Benchmark for Na3TeH (Pm-3m)

Lattice constant a: calculated: GGA-PBEsol 4.706 Å; r²SCAN 4.721 Å | measured: 4.767 Å (cubic antiperovskite, 300 K, synchrotron powder XRD)